Simulation summary

- MgZn5O6 (Cm, #8): MACE-MPA-0 (machine-learned potential) shear modulus (Hill average) 40.92 GPa, Young's modulus (Hill average) 111.0 GPa, Poisson's ratio (Hill average) 0.357, longitudinal speed of sound in a polycrystal 6.061 km/s, transverse speed of sound in a polycrystal 2.860 km/s, elastic Debye temperature 414.3 K
- TiSiO4 (F-43m): PBEsol+U shear modulus (Hill average) 25.63 GPa, Young's modulus (Hill average) 71.61 GPa, elastic constant C11 137.6 GPa, elastic constant C12 104.5 GPa, elastic constant C44 34.37 GPa
- KLiO (I4/mmm, #139): PET-OMAD-S (machine-learned potential) shear modulus (Hill average) 8.52 GPa, Young's modulus (Hill average) 23.31 GPa, elastic constant C11 42.63 GPa, elastic constant C12 26.08 GPa, elastic constant C13 18.34 GPa, elastic constant C33 53.26 GPa
- Nb3Mo3CoAg (R3): MACE-MPA-0 (machine-learned potential) shear modulus (Hill average) 64.90 GPa, Young's modulus (Hill average) 174.3 GPa, elastic constant C11 273.0 GPa, elastic constant C12 139.7 GPa, elastic constant C13 150.4 GPa, elastic constant C33 241.8 GPa
- InAlPBi (R3m, #160): MACE-MPA-0 (machine-learned potential) shear modulus (Hill average) 17.58 GPa, Young's modulus (Hill average) 47.48 GPa, elastic constant C11 81.20 GPa, elastic constant C12 42.62 GPa, elastic constant C13 36.98 GPa, elastic constant C33 80.49 GPa
- ZrGe3O8 (Cmmm): GGA-PBEsol shear modulus (Hill average) 114.4 GPa, Young's modulus (Hill average) 292.4 GPa, Poisson's ratio (Hill average) 0.278, longitudinal speed of sound in a polycrystal 7.944 km/s, transverse speed of sound in a polycrystal 4.409 km/s
- TiMo3Co8 (P-4m2, #115): MACE-MPA-0 (machine-learned potential) shear modulus (Hill average) 76.47 GPa, Young's modulus (Hill average) 201.1 GPa, elastic constant C11 291.6 GPa, elastic constant C12 116.1 GPa, elastic constant C13 133.8 GPa, elastic constant C33 276.3 GPa
- ordered Mg0.5Zn0.5S0.75Se0.25 (P3m1, #156): GGA-PBEsol shear modulus (Hill average) 22.13 GPa, Young's modulus (Hill average) 59.46 GPa, elastic constant C11 94.38 GPa, elastic constant C12 49.49 GPa, elastic constant C13 42.54 GPa
- InAlPSb (Pmm2): PET-MAD-S 1.6 (machine-learned potential) shear modulus (Hill average) 27.91 GPa, Young's modulus (Hill average) 72.11 GPa, Poisson's ratio (Hill average) 0.292, Vickers hardness (empirical estimate) 4.214 GPa, longitudinal speed of sound in a polycrystal 4.598 km/s, transverse speed of sound in a polycrystal 2.493 km/s
- wurtzite mercury(II) telluride (P63mc, #186), in the unit cell of CdTe: PET-OMAD-S (machine-learned potential) shear modulus (Hill average) 10.36 GPa, Young's modulus (Hill average) 28.68 GPa, elastic constant C11 55.85 GPa, elastic constant C12 38.97 GPa, elastic constant C13 28.69 GPa, elastic constant C33 67.25 GPa [observed: unstrained HgTe (F-43m): shear modulus = 14.7 GPa, Young's modulus = 39.4 GPa (290 K, Hill average from single-crystal stiffnesses)]
- Fe3Co4PtNi4 (Pmm2, #25): SevenNet-0 (machine-learned potential) shear modulus (Hill average) 50.29 GPa, Young's modulus (Hill average) 136.8 GPa, Poisson's ratio (Hill average) 0.360, longitudinal speed of sound in a polycrystal 4.761 km/s, transverse speed of sound in a polycrystal 2.229 km/s, elastic Debye temperature 332.1 K
- IrCu2 (I4/mmm, #139): MACE-MPA-0 (machine-learned potential) shear modulus (Hill average) 52.32 GPa, Young's modulus (Hill average) 142.6 GPa, elastic constant C11 262.5 GPa, elastic constant C12 123.5 GPa, elastic constant C13 152.1 GPa, elastic constant C33 190.1 GPa
- VTa2NbC4 (Pmm2, #25): GGA-PBEsol shear modulus (Hill average) 224.7 GPa, Young's modulus (Hill average) 548.4 GPa, Poisson's ratio (Hill average) 0.221, longitudinal speed of sound in a polycrystal 7.569 km/s, transverse speed of sound in a polycrystal 4.532 km/s, elastic Debye temperature 681.6 K
- La2ZnMo3O10 (I-4m2, #119): MACE-MPA-0 (machine-learned potential) shear modulus (Hill average) 38.76 GPa, Young's modulus (Hill average) 103.3 GPa, elastic constant C11 229.0 GPa, elastic constant C12 79.01 GPa, elastic constant C13 72.39 GPa, elastic constant C33 102.1 GPa
- NaKGeF6 (F-43m, #216): PET-MAD-S 1.6 (machine-learned potential) shear modulus (Hill average) 21.49 GPa, Young's modulus (Hill average) 54.54 GPa, elastic constant C11 81.34 GPa, elastic constant C12 18.28 GPa, elastic constant C44 16.56 GPa
- ordered Sn0.5Si0.5C (R3m, #160): PET-MAD-S 1.6+D3(BJ) (machine-learned potential) shear modulus (Hill average) 120.5 GPa, Young's modulus (Hill average) 294.2 GPa, elastic constant C11 350.2 GPa, elastic constant C12 93.62 GPa, elastic constant C13 66.63 GPa, elastic constant C33 428.6 GPa